GaYAg2GeO6 in C2 / GGA-PBEsol / conduction-band effective mass 0.48 m_e
C16H28CuN2O2 in C2/c / rVV10 (remark: doubtful: the cells may be in different spin or electronic states, so their differences needn't come from the stated change) / theoretical electronic band gap 0.71 eV
Ni4Zr3Si3Ge in Imm2, biaxial ε∥ = -3%, (001) plane / MACE-MPA-0 (machine-learned potential) / atomic volume 14.1 Å^3/atom
TlKBr2 in R-3m / SOGGA11-X / atomic volume 37.8 Å^3/atom
hexagonal ZnS, biaxial ε∥ = +3%, (11-20) plane / GGA-PBEsol / atomic volume 19.9 Å^3/atom; vs lab value: unstrained ZnS (P63mc): volume 19.81 Å³/atom (diffraction)
Y4CoCuS2 in Amm2, +3% biaxial strain in the (001) plane / SevenNet-0 (machine-learned potential) / strain energy per atom 15.22 meV/atom / average in-plane stress (σxx + σyy)/2 (tensile > 0) 3.772 GPa
Bi4Sc2Ba3 in C2/m, biaxial ε∥ = +0.75%, (100) plane / GGA-PBEsol / atomic volume 37.9 Å^3/atom
Ce2CoNiN in P4/mmm / WC / theoretical electronic band gap 0.00 eV